First-principles data

Compound  Symmetry  System  Theory  Result  experiment
ThZrO4  P-4m2  -  HSE  calculated minimum direct band gap 4.51 eV  -
Sn4CuPtLa2  I-42m, no. 121  -  r²SCAN  heat of formation -0.59 eV atom⁻¹  -
LuTlSe2  R-3m, no. 166  -  r²SCAN+rVV10  volume per atom 27.7 A^3/atom  -
Cu3V4S8  Cm  -  r²SCAN  volume per atom 16.8 A^3/atom  volume 16.02 Å³/atom (diffraction)
Y3RuAl5  P-62m  -  r²SCAN  volume per atom 20.5 A^3/atom  -
MnLa2H7  R-3m, no. 166  -  r²SCAN  density 3.88 g/cm^3; energy relative to the most stable decomposition products 66 meV/atom; energy of cohesion 3.25 eV atom⁻¹  -
FeCoBa2O6  Cc, no. 9  -  r²SCAN+U  volume per atom 13.0 A^3/atom  -
ZnCdPN3  P2_1, no. 4  -  HSEsol  calculated minimum direct band gap 3.95 eV; density 6.18 g/cm^3; energy relative to the most stable decomposition products 42 meV/atom  -
SnTl2S3  P2_1/m, no. 11  -  r²SCAN+rVV10  net magnetization 0.00 μB/atom  -
Mg2RaCl6  P-31m, no. 162  -  r²SCAN+rVV10  volume per atom 27.8 A^3/atom  -
matlockite-type barium bromide fluoride  -  -  r²SCAN  density 5.13 g/cm^3; energy relative to the most stable decomposition products -66 meV/atom; energy of cohesion 4.86 eV atom⁻¹  density 4.96 g/cm³ (291 K)
FeRa3O5  Ibam, no. 72  -  r²SCAN  heat of formation -2.39 eV atom⁻¹  -
α-MgH2  P42/mnm  -  r²SCAN  ε_∞ (r2SCAN) 3.63  -
Ge2SeS3  I-42d, no. 122  -  HSEsol  calculated electronic band gap 3.62 eV  -
PdRhO4  P2/m  -  r²SCAN  largest atomic magnetic moment 0.43 μB; absolute spin polarisation at the Fermi level 66 %  -
BiMn3Na3P2  Pmmn, no. 59  -  r²SCAN+rVV10  calculated minimum direct band gap 0.82 eV  -
SnTiS3  P2_1/m, no. 11  -  r²SCAN+rVV10  calculated electronic band gap 0.27 eV  -
CoNiH2  P4/mmm  no spin  r²SCAN  modulus of rigidity (G) 78 GPa; E 212 GPa  -
2H-barium manganese trioxide  P6_3/mmc, no. 194  -  r²SCAN+U  calculated electronic band gap 2.75 eV  -
NaMn2As2  P4mm  -  r²SCAN  net magnetization 0.00 μB/atom  -
Ga3CuPd2Zr3  P-62m, no. 189  -  r²SCAN  net magnetization 0.00 μB/atom  -
ZnNdCsTe3  Cmcm, no. 63  -  r²SCAN+rVV10  volume per atom 37.2 A^3/atom  volume 36.83 Å³/atom (153 K, diffraction)
Ag4KAsO4  F-43m, no. 216  -  HSE  calculated minimum direct band gap 2.70 eV  -
niobium oxide trichloride  P-42_1m, no. 113  -  HSE  calculated minimum direct band gap 4.14 eV  -